| formula | space group | system | measured | theory | remark | result |
|---|---|---|---|---|---|---|
| PbInTe$_{2}$ | P4/mmm | - | - | MACE-MPA-0 (machine-learned potential) | - | formation energy -0.36 eV per atom |
| Zn$_{3}$S$_{2}$Te | I$\bar{4}$m2 | - | - | GGA-PBEsol | - | volume 21.9 Å³ per atom |
| SiSn | Fmmm | - | - | rSCAN | - | volume 28.4 Å³ per atom |
| anatase-type tin dioxide | - | at 9 GPa | SnO2 (P42/mnm): band gap = 3.5 eV (n-type electrode) | HSE06@PBE | - | computed smallest direct gap 4.341 eV |
| ZnHfO3 | R3c | - | - | GGA-PBEsol | - | hole mass (harmonic mean over directions) 2.734 m_e |
| Zr$_{2}$SiN$_{4}$ | Fd$\bar{3}$m | - | - | r²SCAN | - | volume 11.8 Å³ per atom |
| 3R-MoSSe | R3m | - | MoSSe (Janus 1H monolayer, P3m1): optical gap = 1.75 eV (monolayer, 77 K, photoluminescence) | GFN1-xTB (tight binding) | doubtful: it relaxed to a cell whose proportions differ from the given one's by over 8% | computed band gap 1.04 eV |
| LiInTe$_{2}$ (lithium indium telluride) | I4/mcm | - | - | PET-MAD-S 1.6 (machine-learned potential) | - | lowest optical phonon at the zone centre (negative if imaginary) -111.0 cm⁻¹ |
| Hf$_{4}$S$_{7}$Se | R3m | - | - | GGA-PBE | - | volume 23.8 Å³ per atom |
| TiZrPt$_{2}$S$_{8}$ | - | free-standing 2D crystal | - | rVV10 | - | computed smallest direct gap 0.667 eV |
| BiGaZn$_{6}$ | R$\bar{3}$m | - | - | rev-vdW-DF2 | - | computed band gap 0.00 eV |
| HfCl$_{4}$ (hafnium tetrachloride) | P2/c | - | - | PBE+D3(BJ) | - | computed smallest direct gap 3.915 eV |
| CoNiGeSi | P4mm | - | - | GGA-PBEsol | - | lattice constant a 3.155 Å; lattice constant c 4.778 Å; density 7.621 g/cm³; mean distance to the nearest neighbour 2.353 Å; shortest distance from Co to its first shell of neighbours 2.371 Å; longest distance from Co to its first shell of neighbours 2.706 Å |
| hcp rhodium | P6$_{3}$/mmc | uniaxially strained by +0.8% along [11$\bar{2}$0] | - | GFN1-xTB (tight binding) | - | energy relative to the unstrained cell 0.396 meV/atom; uniaxial stress, positive in tension 1.248 GPa |
| SnPbZn$_{2}$ | Pm | -1% equibiaxial strain in (001) | - | GGA-PBE | - | lattice constant a 4.115 Å; lattice constant b 4.125 Å; lattice constant c 5.696 Å; density 8.353 g/cm³; mean distance to the nearest neighbour 2.793 Å; shortest distance from Sn to its first shell of neighbours 2.989 Å |
| Ag | Im-3m | - | Ag (Fm-3m): volume = 16.87 Å³/atom (diffraction) | GGA-PBE | - | volume 17.9 Å³ per atom |